First-principles data

DFT-PBEsol gives FeSi-type PdAl a DOS near E<sub>F</sub> (about ±0.2 eV) of 0.263 states/eV per atom.
DFT-PBE gives tetragonal LaSnPb<sub>2</sub> (P4/mmm) a polycrystalline P-wave velocity of 2.898 km/s, a polycrystalline transverse sound velocity of 1.522 km/s and a Debye characteristic temperature from elastic data of 163.2 K.
PET-OMAD-S (machine-learned potential) gives monoclinic GaSc<sub>2</sub>AlB<sub>2</sub>N<sub>6</sub> (Cm) (remark: doubtful: the cell and its end members may not have kept one structure) a mixing energy relative to GaAl<sub>3</sub>B<sub>2</sub>N<sub>6</sub> and GaSc<sub>3</sub>B<sub>2</sub>N<sub>6</sub> in the Cm structure of -63.06 meV atom⁻¹.
DFT-PBEsol predicts that the trigonal TaCo<sub>2</sub>Cu(11-20) surface (P3m1) (8.0 Å thick film) has a surface energy of 1.81 J/m2.
Experimentally, Co (Fm-3m) has a mean surface energy of 2.282 J/m² (high temperature, near melting point). SevenNet-l3i5 (machine-learned potential) predicts that the beta-Co(001) surface (12.1 Å thick film) has a surface energy of 2.12 J/m2.
DFT-PBEsol predicts that the trigonal CaAl<sub>2</sub>PbSi(11-20) surface (P3m1) (6.5 Å thick film) (remark: doubtful: it includes the strain energy of another functional's geometry) has a surface energy of 0.71 J/m2.
HSE06+D3(BJ)-ATM gives trigonal Ga<sub>12</sub>Te<sub>9</sub>Se<sub>2</sub>S (P31m) (remark: doubtful: it includes the strain energy of another functional's geometry) a mixing energy relative to Ga<sub>4</sub>Te<sub>3</sub>Se and Ga<sub>4</sub>Te<sub>3</sub>S in the P3m1 structure of -1.079 meV atom⁻¹.
r2SCAN+rVV10 gives monoclinic Nb<sub>2</sub>CN (Pm) a DOS near E<sub>F</sub> (about ±0.4 eV) of 0.345 states/eV per atom.
DFT-PBE gives Cu3Au-type Ni<sub>3</sub>Pt a DOS near E<sub>F</sub> (about ±0.2 eV) of 1.634 states/eV per atom, a mean Fermi velocity ⟨v<sub>F</sub>⟩ of 2.509 10⁵ m/s, a degree of spin polarisation around E<sub>F</sub> of -67.34 % and a maximum spin magnetic moment on a single atom of 0.719 μB.
DFT-r2SCAN gives monoclinic W<sub>3</sub>Zr<sub>2</sub>Si<sub>4</sub> (C2/m) a formation energy of 0.00 eV atom⁻¹.
HSE03 gives HgZnSeTe (R3m) a calculated band gap of 0.36 eV.
As measured, bulk SnS2 (4-layer polytype, P63mc) has a band gap of 2.22 eV (optical absorption). HSE06@PBE gives a 2D sheet of 4H-SnS<sub>2</sub> (3L) a calculated band gap of 2.10 eV.